DFT results

MnHgSe2 in R-3m by optPBE-vdW → E_form -0.37 eV/atom
Lu1 N2 O1 Ta1 in No. 42 by B3PW91 → calculated Eg (direct) 3.290 eV
Ge1 Si2 Ti2 V1 in No. 65 by HSE03 → calculated energy gap 0.00 eV
Ag1 Br1 I5 Sr1 in No. 1 by rev-vdW-DF2 → average DOS within approximately ±0.4 eV of the Fermi level 0.391 states/eV per atom
K1 Mg4 P3 in No. 166 by HSE → theoretical density 2.044 g/cm^3, average nearest-neighbor distance 2.625 Å, lattice parameter a 4.277 Å, lattice parameter c 35.26 Å, avg. 1NN shell distance (P site) 2.647 Å
In3 N1 Sb2 in No. 156 by LDA → average DOS within approximately ±0.4 eV of the Fermi level 0.192 states/eV per atom
zinc-blende gallium antimonide in No. 216, +3.6% shear strain between [001] and [110] by r²SCAN (remark: without LO-TO splitting) → highest phonon wavenumber at q = 0 (without LO–TO splitting) 227 cm⁻¹ [experiment: GaSb (F-43m): highest zone-centre phonon = 226 cm⁻¹ (by Raman scattering, on a bulk sample)]
BaIr2P2 in I4/mmm by SCAN+rVV10 → calculated energy gap 0.00 eV
TiAu in P4/mmm by HSE → calculated energy gap 0.00 eV
Al5 Ga1 Sb6 in No. 21 by HSE → calculated energy gap 1.54 eV
Ca1 I4 Tl2 in No. 12, -3.6% uniaxial strain along [010], other dimensions held by GW (G0W0@r2SCAN) → calculated Eg (direct) 4.202 eV
La3YSb4 in Cmmm by GGA-PBEsol (remark: without LO-TO splitting) → highest phonon wavenumber at q = 0 (without LO–TO splitting) 154 cm⁻¹
ilmenite-type MgGeO3 in R-3, +1.5% biaxial strain in the (10-10) plane by OFR2 → average volume per atom 9.9 Å³/atom [experiment: unstrained MgGeO3 (R-3): volume = 9.67 Å³/atom (diffraction)]
BeZnS2 in Cm by GGA-PBEsol → static εr 8.3
I2 K1 Tl1 in No. 160, +1.5% uniaxial strain along [11-20] by WC → calculated energy gap 2.80 eV
Ca1 S2 Sn1 in No. 123, +1.5% biaxial strain in the (001) plane by optB88-vdW → total energy per atom referenced to zero strain 4.719 meV per atom, mean biaxial stress (tension positive) 2.022 GPa